DFT results

Formula & Symmetry & System & Theory & Result & experimental value \\
\hline
silica (SiO$_{2}$) & #180 & biaxial ε$_{∥}$ = +1.5%, (0001) plane & PBE & volume 14.2 Å3/atom & unstrained SiO2 (P6222): volume 13.23 Å³/atom (diffraction) \\
Hg$_{2}$SSe & #8 & - & PET-OMat-S (machine-learned potential) & volume 28.9 Å3/atom & - \\
GaB$_{2}$N$_{2}$As & #156 & - & PET-OMat-S (machine-learned potential) & volume 10.6 Å3/atom & - \\
double perovskite Ba2YBiO6 & Fm-3m & - & PBEsol & calculated bandgap 2.35 eV & - \\
HfZrV$_{2}$Si$_{4}$ & #6 & in the HfZrTi$_{2}$Si$_{4}$ lattice & LDA & nearest-neighbor distance averaged over all atoms 2.504 Å; average nearest-neighbor distance at the 7-coordinate V site 2.560 Å & - \\
Na2TaNbO6 & R3 & +2.25% shear strain between [1-100] and [0001] & PBEsol & elastic strain energy 0.554 meV per atom; shearing stress (τ) 0.601 GPa & - \\
ErYAgCd & #216 & - & PBEsol & average DOS within approximately ±0.2 eV of the Fermi level 1.776 states/eV per atom; avg. Fermi velocity v$_{F}$ 1.701 10⁵ m/s; spin polarisation near the Fermi level -64.75 %; largest atomic spin magnetic moment 2.442 μB & - \\
Ag2CoVO4 & P2/c & - & PBE+U & total magnetic moment per atom 0.50 μ_B/atom & - \\